Computed values

orthorhombic AlPt2Ge (Pmc21, orthorhombic) / PET-OMAD-S (machine-learned potential) / isotropic shear modulus μ (Hill approximation): 55.25 GPa / aggregate Young's modulus Y (VRH): 148.4 GPa / highest zone-center phonon frequency of the computed cell: 338.2 cm⁻¹ / Hill-averaged Poisson ratio: 0.343 / longitudinal wave speed cL in a polycrystal: 4.232 km s⁻¹ / shear sound speed (polycrystalline): 2.069 km s⁻¹
monoclinic GaBiO3 (Cm, monoclinic), +1% isotropic strain within the (001) plane / AM05 / cell volume per atom: 13.2 Å3/atom
CsKRb2Na4Te4 (I4mm) / AM05 (remark: doubtful: it includes the strain energy of another functional's geometry) / E_f: -0.97 eV atom⁻¹
monoclinic ordered Sn0.25Si0.125Ge0.625 (Cm, monoclinic), +2% isotropic strain within the (001) plane / DFT (PBEsol) / strain energy per atom: 6.955 meV atom⁻¹ / avg. in-plane stress (+ = tension): 2.205 GPa
scheelite-type zirconium germanate, +0.75% isotropic strain within the (001) plane / DFT (LDA) / computed electronic band gap: 3.86 eV
tetragonal Sc3S4 (I4/mmm, tetragonal), +1.6% isotropic strain within the (100) plane / DFT (r2SCAN) / lattice parameter c: 10.43 angstrom / volumetric mass density: 3.084 g cm⁻³ / avg. NN distance rNN: 2.579 angstrom / minimum distance from S to its nearest neighbors: 2.572 angstrom / maximum distance from S to its first-shell neighbors: 2.634 angstrom / lattice strain perpendicular to the (100) planes: -0.478 %
tetragonal TaBaNO2 (P4mm, tetragonal) / SevenNet-l3i5 (machine-learned potential) / elastic constant C44: 94.56 GPa / Hill-averaged Poisson ratio: 0.236 / longitudinal wave speed cL in a polycrystal: 5.255 km s⁻¹ / shear sound speed (polycrystalline): 3.089 km s⁻¹ / Debye temperature (elastic): 418.4 K
Ti6HfAl (P-6m2), +0.5% biaxial strain in the (0001) plane / DFT (PBEsol) / near-Fermi-level density of states (DOS, window half-width ≈ 0.2 eV): 0.910 states/eV per atom / strain energy per atom: 0.633 meV atom⁻¹ / avg. in-plane stress (+ = tension): 1.048 GPa
cubic CoRhFeSi (F-43m, cubic), uniaxially strained by +1% along [001] / DFT (LDA) / near-Fermi-level density of states (DOS, window half-width ≈ 0.2 eV): 1.512 states/eV per atom / average electron speed at the Fermi level: 1.880 10⁵ m/s / spin polarisation of the electronic states near the Fermi level: -68.94 % / max. atomic spin moment ms: 2.735 Bohr magnetons
W3Mo5 (C2) / DFT (r2SCAN) / volumetric mass density: 13.60 g cm⁻³ / avg. NN distance rNN: 2.731 angstrom / lattice constant a: 5.469 angstrom / b-axis length: 8.938 angstrom / lattice parameter c: 5.465 angstrom / lattice angle β of the conventional cell: 109.5 °
rhombohedral In5N3P2 (R3m, rhombohedral) / PET-MAD-S 1.6 (machine-learned potential) / bulk modulus: 97 GPa
orthorhombic barium disilicide (Pnma, orthorhombic), +1.6% isotropic strain within the (010) plane / GW (G0W0 from r2SCAN) / computed Eg^dir: 1.618 eV; vs measured: BaSi2 (Pnma): smallest direct gap 1.39 eV (film, 500 nm, 295 K, direct absorption edge from photocurrent spectrum)
tetragonal AgH4MoNSe4 (I-4, tetragonal) / rVV10 / E_f: -0.29 eV atom⁻¹
trigonal VTiHfN3 (P3m1, trigonal), ε_biax = +1.6% in the (0001) plane, all other strains zero / hybrid DFT (HSE06) / computed electronic band gap: 0.00 eV
tetragonal ordered BaSr0.5Ca3.5Mg (I4mm, tetragonal) / hybrid DFT (HSE06) / E_f: 0.00 eV atom⁻¹
MnNi2Ga (P4/mmm) / hybrid DFT (HSE06) (remark: doubtful: it relaxed to a cell whose proportions differ from the given one's by over 8%) / magnetic moment per atom: 1.32 Bohr magnetons per atom; vs measured: MnNi2Ga (Fm-3m): saturation moment per atom 1.05 μB
Ga5PAsSb3 (R3m), -0.8% biaxial strain in the (10-10) plane / PET-OMAD-S (machine-learned potential) (remark: without LO-TO splitting) / highest optical phonon frequency at Γ: 344 cm⁻¹
cubic PtCo3N (Pm-3m, cubic), +2% isotropic strain within the (001) plane / DFT (PBEsol) / magnetic moment per atom: 1.01 Bohr magnetons per atom
tetragonal Bi2Ba2O5 (P4/mmm, tetragonal) / DFT (PBEsol) / E_f: -1.94 eV atom⁻¹
tetragonal ordered Mg0.5Cd0.5O (I-42d, tetragonal) / DFT (PBEsol) / E_f: -1.82 eV atom⁻¹
CaAgGa2Si (Imm2) / hybrid DFT (HSE06) / near-Fermi-level density of states (DOS, window half-width ≈ 0.2 eV): 0.175 states/eV per atom
hexagonal HgKRbP (P63mc, hexagonal), same cell size and shape as RbKNaP / PET-OMat-S (machine-learned potential) / lowest zone-center optical phonon frequency (negative if imaginary): 19.94 cm⁻¹
Sr3SeTe2 (P-3m1) / MACE-MPA-0 (machine-learned potential) (remark: without LO-TO splitting) / highest optical phonon frequency at Γ: 159 cm⁻¹
rhombohedral CdNi2Ba (R-3m, rhombohedral) / DFT (PBEsol) / near-Fermi-level density of states (DOS, window half-width ≈ 0.2 eV): 0.653 states/eV per atom / average electron speed at the Fermi level: 4.584 10⁵ m/s
orthorhombic HfSc2Te4 (Cmmm, orthorhombic) / DFT (PBEsol) / lowest zone-center optical phonon frequency (negative if imaginary): 29.61 cm⁻¹
1T-palladium diselenide, external pressure of 5 GPa / DFT (PBEsol) (remark: doubtful) / average electron speed at the Fermi level: 5.982 10⁵ m/s
tetragonal Al2InP3 (I-4m2, tetragonal), external pressure of 2 GPa / hybrid DFT (HSE06) / computed Eg^dir: 2.511 eV
hexagonal BaSiTeO6 (P-6c2, hexagonal) / DFT (PBEsol) (remark: without LO-TO splitting) / highest optical phonon frequency at Γ: 789 cm⁻¹
orthorhombic SnPb4Te5 (Immm, orthorhombic) / PET-OMat-S (machine-learned potential) (remark: without LO-TO splitting) / highest optical phonon frequency at Γ: 111 cm⁻¹
orthorhombic Pt3Cu2La (Cmmm, orthorhombic) / DFT (PBEsol) / cell volume per atom: 17.0 Å3/atom
cubic Rh3V (Pm-3m, cubic) / DFT (LDA) / near-Fermi-level density of states (DOS, window half-width ≈ 0.2 eV): 0.589 states/eV per atom / average electron speed at the Fermi level: 4.911 10⁵ m/s
Pd2AlSn3 (Pn-3m) / DFT (PBEsol) (remark: doubtful) / near-Fermi-level density of states (DOS, window half-width ≈ 0.4 eV): 0.388 states/eV per atom / mixing energy relative to PdAl2 and PdSn2 in the Fm-3m structure: 27.99 meV atom⁻¹